Compound & Symmetry & Case & Functional & Result & measured \\
\hline
AsKZn & P4/nmm & - & r²SCAN0 & computed minimum direct energy gap 1.720 eV & - \\
ordered Sn₀.₃₇₅Si₀.₆₂₅ & R3m & under 8 GPa & HSE06 & computed minimum direct energy gap 0.779 eV & - \\
bismuth trisulfide & R3̄c & - & HSE06 & computed minimum direct energy gap 1.866 eV & Bi2S3 (Pnma): smallest direct gap 1.7 eV (electrodeposited film) \\
IrSnTe & P21/c & -1.5% biaxial strain in the (001) plane & HSE06 & computed minimum direct energy gap 0.964 eV & - \\
zirconium(IV) sulfide & R3̄m & - & rev-vdW-DF2 & computed minimum direct energy gap 1.486 eV & - \\
MgO₃Zn₂ & I4/mmm & (001) in-plane biaxial strain of +1.6% & HSE06 & computed minimum direct energy gap 4.279 eV & MgO3Zn2 (alloy, P63mc): band gap 3.99 eV (film, optical transmission) \\
ordered GaP₀.₈Sb₀.₂ & I4̄m2 & using the In₅P₄Sb cell parameters & LC-ωPBE & computed minimum direct energy gap 4.727 eV & - \\
KBaSb & P63/mmc & - & HSE06 & computed minimum direct energy gap 0.611 eV; hole effective mass (harmonic mean over directions) 0.187 m_0 & - \\